PBEsol run on Sn2LaTaO6 (space group C2/m) finished: calculated band gap = 1.46 eV
PBEsol run on cubic yttrium phosphide (YP) (space group No. 225) finished: volume = 22.0 Å³/atom [expt.: volume = 22.69 Å³/atom (diffraction)]
PBEsol run on tetragonal ordered GaP₀.₅Sb₀.₅ (space group No. 115) finished: volume = 24.1 Å³/atom
r²SCAN run on tetragonal ordered Sc₀.₇₅In₀.₂₅N (space group No. 123) finished: lowest optical phonon at the zone centre (negative if imaginary) = 126.5 cm⁻¹
HSEsol run on rock-salt HgTe (space group Fm-3m) finished: calculated band gap = 0.00 eV [expt.: HgTe (zincblende, F-43m): band gap = 0.0 eV (298 K, zero-gap, direct)]
PBE run on PdAuSn2 (space group P-3m1), -1% uniaxial strain along [0001] finished: density of states within about 0.2 eV of the Fermi level = 0.375 states/eV per atom, mean Fermi velocity = 9.171 10⁵ m/s, energy relative to the unstrained cell = 0.931 meV/atom, uniaxial stress, positive in tension = -0.927 GPa
PBEsol run on tetragonal ScP₂S₄I (space group No. 123) finished: volume = 23.9 Å³/atom
MACE-MPA-0 (machine-learned potential) run on rhombohedral MgZnHf₂O₆ (space group No. 146) finished: lowest optical phonon at the zone centre (negative if imaginary) = 109.6 cm⁻¹
LDA run on rhombohedral ordered Ge₀.₂₅Si₀.₇₅ (space group No. 166) finished: lowest optical phonon at the zone centre (negative if imaginary) = 33.48 cm⁻¹
LDA run on trigonal MoTa₃Co₈ (space group No. 156) finished: density = 13.06 g/cm³, mean distance to the nearest neighbour = 2.436 Å, lattice constant a = 4.640 Å, lattice constant c = 7.570 Å, mean distance from the Mo site to its 16 nearest neighbours = 2.741 Å
PBE run on cubic KSrHfBiO₆ (space group No. 216), +0.75% biaxial strain in the (111) plane finished: energy relative to the unstrained cell = 1.096 meV/atom, mean in-plane stress, positive in tension = 1.829 GPa
LDA run on trigonal CdIn₂HfO₄ (space group No. 164) (remark: doubtful) finished: density of states at the Fermi level = 0.207 states/eV per atom
r2SCAN+rVV10 run on CuO (space group P63/mmc) finished: calculated band gap = 0.00 eV
r²SCAN run on monoclinic TaWMo₂ (space group No. 10), +2% biaxial strain in the (001) plane finished: density of states within about 0.2 eV of the Fermi level = 0.401 states/eV per atom, mean Fermi velocity = 7.385 10⁵ m/s
B3LYP run on orthorhombic GeSc₂Se₂Te₂ (space group No. 44) finished: calculated band gap = 1.52 eV
PBE+D3 run on hexagonal ordered AlSe₀.₅S₀.₅ (space group No. 187), P-6m2 order with 0% unlike pairs (remark: doubtful: it includes the strain energy of another functional's geometry) finished: energy relative to the P-6m2 order with 33% unlike pairs = -0.055 meV/atom
PET-OMat-S (machine-learned potential) run on In5Sb4Bi (space group Imm2), +1.5% biaxial strain in the (001) plane, other dimensions held finished: energy relative to the unstrained cell = 3.655 meV/atom, mean in-plane stress, positive in tension = 1.042 GPa
PBEsol run on rhombohedral ordered Sc₀.₅Al₀.₅N (space group No. 166) finished: volume = 9.8 Å³/atom
PBE run on cubic Ag₃NbSe₄ (space group No. 215) finished: bulk modulus = 21 GPa
PBE run on 2H-barium manganite (space group No. 194) (remark: not the ground state) finished: lattice constant a = 5.753 Å, lattice constant c = 4.922 Å, density = 5.656 g/cm³, mean distance to the nearest neighbour = 2.110 Å [expt.: a = 5.7, c = 4.816 Å (295 K, powder X-ray diffraction); BaMnO3 (β, hexagonal, P63/mmc): density = 6.07 g/cm³ (pycnometry)]
PET-OMAD-S (machine-learned potential) run on orthorhombic In₂Ga₂P₃As (space group No. 25), +2% uniaxial strain along [100] finished: volume = 23.5 Å³/atom
PBE run on trigonal ordered Ga₀.₅Al₀.₅N (space group No. 156) finished: volume = 11.2 Å³/atom
MACE-MPA-0 (machine-learned potential) run on orthorhombic SrAl₂HfO₆ (space group No. 44) finished: volume = 10.6 Å³/atom
PET-OMat-S (machine-learned potential) run on tetragonal aluminum tantalate (AlTaO₄) (space group No. 109) finished: volume = 10.6 Å³/atom [expt.: AlTaO4 (C2/m): volume = 11.73 Å³/atom (diffraction)]